At the DFT-PBE level, WTiC2 (space group P-6m2, #187) shows a density of electronic states g(E) within roughly 0.2 eV on either side of the Fermi level of 0.682 states/eV per atom and an average Fermi velocity of 2.562 10⁵ m/s.
According to DFT-r2SCAN, Ti2Cd (space group I4/mmm, #139) has a density of electronic states g(E) within roughly 0.2 eV on either side of the Fermi level of 0.561 states/eV per atom, an isotropically averaged Drude plasma energy of 3.273 eV, an in-plane Drude plasma frequency of 3.405 eV, a free-carrier plasma energy in the c direction of 2.993 eV, a mean ρ0 × λ over crystal directions of 19.56 10⁻¹⁶ Ω m² and a (ρλ)_ab of 16.45 10⁻¹⁶ Ω m².
At the rev-vdW-DF2 level, Li2PdGa (space group F-43m) shows a density of electronic states g(E) within roughly 0.2 eV on either side of the Fermi level of 0.365 states/eV per atom and an average Fermi velocity of 8.495 10⁵ m/s.
According to r2SCAN+SOC, Al3Ag (space group P4/mmm, #123) (at the lattice parameters of Ru3Ag) (remark: doubtful) has a density of electronic states g(E) within roughly 0.2 eV on either side of the Fermi level of 0.280 states/eV per atom and an average Fermi velocity of 10.05 10⁵ m/s.
According to DFT-PBEsol, rocksalt lanthanum antimonide (space group Fm-3m, #225) (remark: doubtful) has a density of electronic states g(E) within roughly 0.2 eV on either side of the Fermi level of 0.149 states/eV per atom.
At the DFT (LDA) level, TiGe (space group P6_3/mmc, #194) shows a density of electronic states g(E) within roughly 0.2 eV on either side of the Fermi level of 0.270 states/eV per atom.
At the DFT-PBEsol level, ScAuSn (space group P6_3/mmc, #194) shows a density of electronic states g(E) within roughly 0.2 eV on either side of the Fermi level of 0.833 states/eV per atom.
At the DFT-PBEsol level, YRu2Si2 (space group I4/mmm, #139) shows a density of electronic states g(E) within roughly 0.2 eV on either side of the Fermi level of 0.521 states/eV per atom, a VRH shear modulus G of 83.02 GPa, an E_VRH of 213.1 GPa, an elastic constant C11 of 274.9 GPa, an elastic constant C12 of 120.1 GPa and an elastic constant C13 of 111.8 GPa.
At the DFT-r2SCAN level, W7Mo (space group Pm-3, #200) (remark: doubtful) shows a density of electronic states g(E) within roughly 0.2 eV on either side of the Fermi level of 0.289 states/eV per atom.
According to DFT-PBEsol, SiTiN2 (space group P4/nmm, #129) has a density of electronic states g(E) within roughly 0.2 eV on either side of the Fermi level of 0.385 states/eV per atom.
According to DFT-PBEsol, AlB2-type titanium diboride (space group P6/mmm, #191) has a density of electronic states g(E) within roughly 0.2 eV on either side of the Fermi level of 0.130 states/eV per atom, an isotropically averaged Drude plasma energy of 3.588 eV, an in-plane Drude plasma frequency of 3.694 eV, a free-carrier plasma energy in the c direction of 3.365 eV, a mean ρ0 × λ over crystal directions of 22.93 10⁻¹⁶ Ω m² and a (ρλ)_ab of 21.07 10⁻¹⁶ Ω m².
According to DFT-PBEsol, ScAu2Al (space group Fm-3m) has a density of electronic states g(E) within roughly 0.2 eV on either side of the Fermi level of 0.446 states/eV per atom, an average Fermi velocity of 7.033 10⁵ m/s, a VRH shear modulus G of 25.73 GPa, an E_VRH of 72.47 GPa, an elastic constant C11 of 151.5 GPa and an elastic constant C12 of 122.0 GPa.
At the DFT (LDA) level, hcp cadmium (under an applied pressure of 3 GPa) shows a density of electronic states g(E) within roughly 0.2 eV on either side of the Fermi level of 0.243 states/eV per atom.
According to DFT-PBE, A15 Mo3Ga (at the lattice parameters of Mo3Al) has a density of electronic states g(E) within roughly 0.2 eV on either side of the Fermi level of 0.475 states/eV per atom.
According to DFT-r2SCAN, Ba2N (dibarium nitride) (space group R-3m, #166) has a density of electronic states g(E) within roughly 0.2 eV on either side of the Fermi level of 0.514 states/eV per atom, an average Fermi velocity of 3.162 10⁵ m/s, an isotropically averaged Drude plasma energy of 2.124 eV, an in-plane Drude plasma frequency of 2.569 eV, a free-carrier plasma energy in the c direction of 0.578 eV and a mean ρ0 × λ over crystal directions of 37.55 10⁻¹⁶ Ω m².
According to vdW-DF-cx, L12 AuCu3 has a density of electronic states g(E) within roughly 0.2 eV on either side of the Fermi level of 0.284 states/eV per atom.
In the lab, unstrained In (I4/mmm) shows a plasma energy of 10.9 eV (unrestricted Drude plus two-Lorentz fit). According to AM05, In (indium) (space group I4/mmm, #139) (biaxial ε∥ = +1%, (001) plane) has a density of electronic states g(E) within roughly 0.2 eV on either side of the Fermi level of 0.451 states/eV per atom, an average Fermi velocity of 15.21 10⁵ m/s, an isotropically averaged Drude plasma energy of 10.59 eV, an in-plane Drude plasma frequency of 10.70 eV, a free-carrier plasma energy in the c direction of 10.36 eV and a mean ρ0 × λ over crystal directions of 7.172 10⁻¹⁶ Ω m².
According to DFT-r2SCAN, shandite Ni3Sn2S2 (under biaxial strain of +1.5% in the (0001) plane, other dimensions fixed) has a density of electronic states g(E) within roughly 0.2 eV on either side of the Fermi level of 0.439 states/eV per atom, an E(ε) − E(0) of 3.706 meV atom⁻¹ and an average in-plane stress (tensile positive) of 2.339 GPa.
According to revTPSS, half-Heusler MgPtSb has a density of electronic states g(E) within roughly 0.2 eV on either side of the Fermi level of 0.405 states/eV per atom and an average Fermi velocity of 8.272 10⁵ m/s.
At the DFT-PBEsol level, Ru2Ti3 (space group I4/mmm, #139) shows a density of electronic states g(E) within roughly 0.2 eV on either side of the Fermi level of 0.493 states/eV per atom, a VRH shear modulus G of 103.3 GPa, an E_VRH of 264.5 GPa, an elastic constant C11 of 397.3 GPa, an elastic constant C12 of 99.83 GPa and an elastic constant C13 of 118.2 GPa.
At the DFT-PBEsol level, AlB2-type YB2 (space group P6/mmm) shows a density of electronic states g(E) within roughly 0.2 eV on either side of the Fermi level of 0.330 states/eV per atom, an average Fermi velocity of 6.004 10⁵ m/s, a VRH shear modulus G of 161.0 GPa, an E_VRH of 368.6 GPa, an elastic constant C11 of 381.9 GPa and an elastic constant C12 of 47.84 GPa.
Experimentally, YS (Fm-3m) has a shear modulus of 48.88 GPa (single crystal, isotropic average of ultrasonic single-crystal elastic constants), a Young's modulus of 125.5 GPa (single crystal, isotropic average of ultrasonic single-crystal elastic constants), a C11 of 250 GPa and a C12 of 20 GPa. At the DFT-PBEsol level, rock-salt YS (space group Fm-3m) shows a density of electronic states g(E) within roughly 0.2 eV on either side of the Fermi level of 0.437 states/eV per atom, an average Fermi velocity of 9.025 10⁵ m/s, a VRH shear modulus G of 49.69 GPa, an E_VRH of 128.6 GPa, an elastic constant C11 of 263.6 GPa and an elastic constant C12 of 24.50 GPa.
According to DFT-PBE, γ-molybdenum monocarbide (space group P-6m2, #187) (under an applied pressure of 10 GPa) has a density of electronic states g(E) within roughly 0.2 eV on either side of the Fermi level of 0.205 states/eV per atom and an average Fermi velocity of 5.746 10⁵ m/s.
At the DFT (LDA) level, Au (gold) (under an applied pressure of 12 GPa) shows a density of electronic states g(E) within roughly 0.2 eV on either side of the Fermi level of 0.270 states/eV per atom and an average Fermi velocity of 13.68 10⁵ m/s.